Simulation summary

orthorhombic Ti2WGe6 in No. 21, -1.5% biaxial strain in the (001) plane by r2SCAN+rVV10 => computed band gap 0.00 eV
LiAsSe2 in Cm by HSE06@PBE => computed band gap 0.79 eV [measured: LiAsSe2 (Cc): band gap = 1.06 eV (powder)]
orthorhombic IF3 in No. 36, +4.5% shear strain between [001] and [010] by LDA => computed band gap 1.60 eV
tetragonal PbTiO3, at 16 GPa by r²SCAN => computed band gap 1.83 eV
wurtzite GaP by HSE03 => computed band gap 1.91 eV [measured: GaP (P63mc): band gap = 2.19 eV (nanostructure, film, 10 K, photoluminescence excitation)]
rhombohedral IrCo3GeSi3 in No. 146, at 1.5 GPa by r2SCAN+rVV10 => computed band gap 0.00 eV
trigonal ZrSnSSe3 in No. 156, +2.4% biaxial strain in the (0001) plane, other dimensions held by HSE06@PBE => computed band gap 1.35 eV
orthorhombic Bi2Se3 in No. 62 by HSE06@PBE => computed band gap 1.37 eV [measured: Bi2Se3 (tetradymite, R-3m): band gap = 0.27 eV (298 K)]
trigonal ordered GaSe0.75S0.25 in No. 156 by LDA => computed band gap 0.74 eV
NaCl-type BaTe, +1.2% uniaxial strain along [001] by GGA-PBEsol => computed band gap 1.60 eV
rhombohedral Ga4SbP4As in No. 160 by GGA-PBEsol => computed band gap 0.00 eV
trigonal W3ZrSSe7 in No. 156 by LDA => computed band gap 0.00 eV